Calculated properties

When a (20-21)-oriented Ni3SiTi2 surface [P63/mmc] (spin polarization neglected) is calculated with PBEsol, the surface formation energy is 2.54 J/m^2.
When ZrTaNi6 [Pmma] is calculated with r²SCAN, the magnetization M is 0.00 μB per atom.
We ran r²SCAN on CaMg2N2 [P-3m1] (gap: HSE06, wavelength: 589, thickness: 500) and found that its calculated EP at the smallest direct gap is 4.03 eV.
When a neutral vacancy on the O sublattice in B2CaHfO6 [R-3] is calculated with r²SCAN, the net magnetic moment of the vacancy supercell relative to the pristine supercell is 0.00 μ_B.
We ran r2SCAN+U on rhombohedral BiFeO3 and found that its bulk modulus B is 112 GPa. Experimentally, it has a bulk modulus of 100 GPa (powder, synchrotron XRD in a diamond anvil cell at room temperature).
We ran r²SCAN on interstitial Be in C4Ti2V3 [C2/m] and found that its Be binding energy (one added atom) is -2.10 eV, its effective volume of one added beryllium atom is 6.9 Å³ and its M_tot(host cell + one Be atom) − M_tot(host cell) is 0.00 μ_B.
When AgAl4Cu3Te8 [P1] (face: (1 0 2)) is calculated with a search for surface states (r2SCAN+rVV10) (remark: may differ on a face or cut of like energy), the calculated total extent of surface states into the band gap is 0.43 eV, the calculated extent of occupied surface states into the band gap is 0.00 eV and the calculated in-gap extent of unoccupied surface states below the bulk CBM is 0.43 eV.
We ran HSE06 on Ag2CdGeS4 [Pc] and found that its volume per atom is 23.4 Å^3/atom.
We ran r²SCAN on Ca3Ge4Ru4 [I-43m] and found that its crystallographic density Dx is 6.27 g cm⁻³, its energy above the convex hull of competing phases is 24 meV atom⁻¹, its atomisation energy per atom is 4.83 eV atom⁻¹ and its electronic density of states at the Fermi level N(EF) is 0.35 per eV per atom.
When InS3Sc [Cmc21] is calculated with optB86b-vdW, the interlayer slip barrier per unit area is 3.62 meV/Å² and the interlayer sliding barrier (at the harder gap if there are two) is 3.62 meV/Å².
When B2 MgO is calculated with HSE06 with spin-orbit coupling where it matters, over all directions, the average electron effective mass is 0.31 m0.
We ran r²SCAN on a (11-20)-oriented BiO3Sr surface [R3] and found that its surface formation energy is 0.76 J/m^2.
We ran r²SCAN on Ag40Au15Al [P1] and found that its volume per atom is 17.3 Å^3/atom.
We ran r²SCAN on a (1 -1 2)-oriented BeHg8S16Zn7 surface [P1] and found that its surface formation energy is 0.41 J/m^2.
We ran r²SCAN on CuPt2Sn [I4/mmm] and found that its elastic shear modulus is 58 GPa and its Young's modulus (Y) is 158 GPa.
When Cl6Pb4S [Cm] is calculated with r2SCAN+rVV10, the volume per atom is 26.6 Å^3/atom.